First-principles data

The (101̄1) facet of geikielite (magnesium titanium trioxide) (R3̄, rhombohedral) (8.3 Å thick film) was studied in HISS (remark: doubtful: it includes the strain energy of another functional's geometry), where its surface energy equals 1.53 J/m2. Within rSCAN, a Ptᵢ[0] center in HfPtGe (Pnma, orthorhombic) (24 atoms per supercell) is found to have a calculated gap between filled and empty levels of 0.000 eV. La₃Ag₃In(010) surface (P1̄, triclinic) (11.2 Å thick film) was studied in HSE06, where its calculated band gap equals 0.00 eV. Within MACE-MPA-0 (machine-learned potential), SiGeC₃ (Cm, monoclinic) is found to have a volume of 10.4 Å³/atom. Within HSE06, a film, in (110) orientation, of Sn₃AsTe₂ (thickness t ≈ 12 Å (ordered-cell indices), Ti substitution at the outermost Sn sites) (remark: doubtful) is found to have a density of states within about 0.2 eV of the Fermi level of 0.204 states/eV per atom. A Cl_{S} center (next to 3 Nb) in NbPtS₄ (P3̄m1, trigonal) (sublattice concentration 1/16) was studied in r²SCAN, where its density of states within about 0.4 eV of the Fermi level equals 0.306 states/eV per atom. Te substituting for Br (site 4 of 5) in Y6NiBr10 (P-1) (1 in 20) was studied in HSE06, where its substitution energy equals 1.48 eV. Within PBEsol, Ti₅MnPt₆(001) surface (Immm, orthorhombic) (17.6 Å thick film) is found to have a surface energy of 2.44 J/m2. Pt₃Te₂Se (R32, rhombohedral) was studied in mBEEF (remark: doubtful: the cell and its end members may not have kept one structure), where its energy of mixing from PtTe and PtSe in the P63/mmc structure equals 2.415 meV/atom. CuI₂Cl (P2₁/m, monoclinic) was studied in DD-PBE0, where its calculated band gap equals 1.37 eV. Within PBEsol, LaCr₄Al₈ (C2/m, monoclinic) is found to have a density of states within about 0.4 eV of the Fermi level of 0.788 states/eV per atom, a spin polarisation near the Fermi level of -6.23 % and a largest spin moment on one atom of 0.602 μB. Y₄ZnC₂Bi (P6̄m2, hexagonal) was studied in MACE-MPA-0 (machine-learned potential), where its lowest optical phonon at the zone centre (negative if imaginary) equals 35.98 cm⁻¹. NbWMo₂C₂ (P2₁, monoclinic) was studied in r2SCAN+D3(BJ) (remark: doubtful: it includes the strain energy of another functional's geometry), where its formation energy equals -0.28 eV/atom. Within HSE03, SrMg₂PtSi (I4mm, tetragonal) is found to have a density of states within about 0.4 eV of the Fermi level of 0.347 states/eV per atom. A Be_{Si} center in CrB-type scandium monosilicide (Cmcm, orthorhombic) (5% Be-doped) was studied in PBEsol, where its density of states within about 0.4 eV of the Fermi level equals 0.546 states/eV per atom. Sc₂Rh₃Ga (P3̄m1, trigonal) was studied in TM (remark: doubtful: it includes the strain energy of another functional's geometry), where its formation energy equals -0.96 eV/atom. Within r²SCAN, Zr₃CoSi₂(001) surface (Pnma, orthorhombic) (10.3 Å thick film) is found to have a surface energy of 1.91 J/m2. Within PBEsol+DMFT, Ti3SiO (Cmcm) is found to have a largest lasting moment of a d shell in the paramagnet of 0.109 μB, a largest instantaneous moment of a d shell of 1.614 μB and a mass enhancement of the quasiparticles of 1.205. Cr3Si-type Ta₃Pt was studied in PBEsol, where its volume equals 16.9 Å³/atom. Within r2SCAN+rVV10, a P_{S} center in CuBSSe (I2₁2₁2₁, orthorhombic) (sublattice concentration 1/8) is found to have a net spin moment of the cell of 1 μB and a largest spin moment on one atom of 0.156 μB. A B_{Si} center (site 1 of 2) in CuInSi₂O₆ (R3, rhombohedral) (sublattice concentration 1/8) was studied in rMS-RPBEl, where its calculated widest gap near the Fermi level equals 1.049 eV and its calculated gap between filled and empty levels equals 0.000 eV. 21R-SiC (R3m) was studied in SOGGA11, where its calculated widest gap near the Fermi level equals 1.680 eV and its calculated gap between filled and empty levels equals 1.680 eV. In experiments on it, the band gap is 2.86 eV (21R, exciton energy gap, at 4.2 or 6 K). TaSn₃S₈ (P2/m, monoclinic) was studied in HSE06+D3(BJ), where its density of states within about 0.4 eV of the Fermi level equals 0.143 states/eV per atom. Within PBEsol, a neutral Mn-on-Ge antisite in CaMnGe2O7 (C2) (33-atom cell) (remark: doubtful) is found to have a calculated widest gap near the Fermi level of 0.462 eV. Within LDA (VWN), Ga4BAs3Sb2 (Cm) is found to have a calculated gap between filled and empty levels of 0.169 eV. Within HSE06, ordered AlP₀.₄As₀.₄Sb₀.₂(112̄0) surface (R3m, rhombohedral) (4.0 Å thick film) is found to have an electron affinity of 3.49 eV. TiIrCuAl(110) surface (F4̄3m, cubic) (4.3 Å thick film) was studied in HSE06, where its density of states within about 0.2 eV of the Fermi level equals 0.751 states/eV per atom. Within optB88-vdW, a free-standing 2D crystal of InRhF₆ (C2/m, monoclinic) (3 layers thick) is found to have a hole mass (harmonic mean over directions) of 4.807 m_e. tetragonal CePdAl₃ was studied in r²SCAN, where its calculated band gap equals 0.00 eV. When CePdAl3 (alloy, I4mm) is measured, the band gap is 0 eV (metallic, no gap). Within HSE06+D3, a sheet of BiNO4 (Aem2) (2 layers) is found to have a calculated band gap of 4.36 eV. Within LDA, the (010) surface of In4GaAs4Sb (Cm) (8.6 Å film) (remark: doubtful: it includes the strain energy of another functional's geometry) is found to have a surface energy of 0.61 J/m2. The (11-20) surface of wurtzite GaP (P63mc) (5.7 Å film) was studied in LDA, where its electron affinity equals 4.68 eV. Measurements on GaP (F-43m) find an electron affinity of 4 eV (300 K).